Computed values

GaIrMn (I4mm)
functional: GGA-PBEsol
remark: not the ground state; without LO-TO splitting
highest optical phonon frequency at Γ: 286 1/cm

Sn2Ge5C (Cmm2), ε_biax = -0.8% in the (100) plane
functional: PET-OMat-S (machine-learned potential)
remark: without LO-TO splitting
highest optical phonon frequency at Γ: 474 1/cm

IrCaN (P42/mmc)
functional: GGA-PBEsol
remark: without LO-TO splitting
highest optical phonon frequency at Γ: 865 1/cm

Ga2B3As3Sb2 (Imm2)
functional: GGA-PBEsol
remark: without LO-TO splitting
highest optical phonon frequency at Γ: 598 1/cm

W2ZrS5Se (Cm), ε_biax = +2.25% in the (001) plane
functional: optPBE-vdW
remark: without LO-TO splitting
highest optical phonon frequency at Γ: 402 1/cm

Ni3S (Cmcm), ε_biax = +3% in the (001) plane
functional: r²SCAN
remark: without LO-TO splitting
highest optical phonon frequency at Γ: 416 1/cm

thortveitite (Sc2Si2O7) (C2/m), +1% uniaxial strain along [001], other dimensions held
functional: GGA-PBEsol
remark: without LO-TO splitting
highest optical phonon frequency at Γ: 1120 1/cm

B20 MnSi (P213)
functional: MACE-MPA-0 (machine-learned potential)
remark: without LO-TO splitting
highest optical phonon frequency at Γ: 400 1/cm
measured: highest zone-centre phonon 452 cm⁻¹ (single crystal, 17 K, Raman scattering)

Ga4CdZnO8 (C2/m), sheared by +3.6% between the [001] and [010] axes
functional: r²SCAN
remark: without LO-TO splitting
highest optical phonon frequency at Γ: 701 1/cm

TaTiCo6 (P4/mmm)
functional: MACE-MPA-0 (machine-learned potential)
remark: without LO-TO splitting
highest optical phonon frequency at Γ: 272 1/cm

Sn4Mn (Im-3m)
functional: MACE-MPA-0 (machine-learned potential)
remark: without LO-TO splitting
highest optical phonon frequency at Γ: 219 1/cm

LiCu (Pm-3m), at the lattice parameters of PdLi
functional: LDA
remark: without LO-TO splitting
highest optical phonon frequency at Γ: 385 1/cm

Hg4SiGe3 (R3m)
functional: r²SCAN
remark: without LO-TO splitting
highest optical phonon frequency at Γ: 416 1/cm

Au4MnHf (C2/m)
functional: HSE
remark: without LO-TO splitting
highest optical phonon frequency at Γ: 186 1/cm

SnPtS2Se2 (Pm), pressure: 6 GPa
functional: r²SCAN+D3(BJ)
remark: without LO-TO splitting
highest optical phonon frequency at Γ: 342 1/cm

AuAlS2 (P63/mmc)
functional: GGA-PBEsol
remark: without LO-TO splitting
highest optical phonon frequency at Γ: 502 1/cm

PtNi3Sc2 (R-3m)
functional: SevenNet-l3i5 (machine-learned potential)
remark: without LO-TO splitting
highest optical phonon frequency at Γ: 327 1/cm

ZnLuLaCa (I4/mmm)
functional: r²SCAN
remark: without LO-TO splitting
highest optical phonon frequency at Γ: 180 1/cm

AgAlO2 (Pna21)
functional: HSE
remark: without LO-TO splitting
highest optical phonon frequency at Γ: 866 1/cm
measured: AgAlO2 (3-layer polytype, R-3m): highest zone-centre phonon 711 cm⁻¹ (powder, Raman)

K3TaSe3S (Cm)
functional: HSEsol
remark: without LO-TO splitting
highest optical phonon frequency at Γ: 441 1/cm

Ba2ZnSn (Fm-3m)
functional: HSE12+SOC
remark: without LO-TO splitting
highest optical phonon frequency at Γ: 95 1/cm

FeLu3Sb (Pm-3m)
functional: HSEsol
remark: without LO-TO splitting
highest optical phonon frequency at Γ: 178 1/cm

GaRhRuZr (F-43m), sheared by +2.25% between the [110] and [001] axes
functional: r²SCAN
remark: without LO-TO splitting
highest optical phonon frequency at Γ: 221 1/cm

FeRh4 (I4/m)
functional: HSE
remark: not the ground state; without LO-TO splitting
highest optical phonon frequency at Γ: 239 1/cm

BaSr2In (I4/mmm)
functional: HSE
remark: without LO-TO splitting
highest optical phonon frequency at Γ: 103 1/cm

ZnMgAu2 (P4/mmm)
functional: r²SCAN
remark: without LO-TO splitting
highest optical phonon frequency at Γ: 249 1/cm

eta-Sn4Au (Ccce), +0.8% [001] uniaxial strain
functional: GGA-PBEsol
remark: without LO-TO splitting
highest optical phonon frequency at Γ: 139 1/cm

layered perovskite Nb2Sr2O7 (Cmc21)
functional: r²SCAN
remark: without LO-TO splitting
highest optical phonon frequency at Γ: 859 1/cm
measured: highest zone-centre phonon 864.9 cm⁻¹ (300 K, Raman scattering)

Ni2Cu3 (C2/m), at the lattice parameters of Mo3Ni2
functional: r²SCAN
remark: without LO-TO splitting
highest optical phonon frequency at Γ: 188 1/cm

RuCu8 (I4/mmm), on the lattice of RuNi8
functional: r²SCAN
remark: without LO-TO splitting
highest optical phonon frequency at Γ: 275 1/cm

WAs2 (C2/m), +1% uniaxial strain along [010]
functional: r²SCAN
remark: without LO-TO splitting
highest optical phonon frequency at Γ: 290 1/cm

MoPt2-type Pt2W, -2.25% [100] uniaxial strain
functional: GGA-PBEsol
remark: without LO-TO splitting
highest optical phonon frequency at Γ: 189 1/cm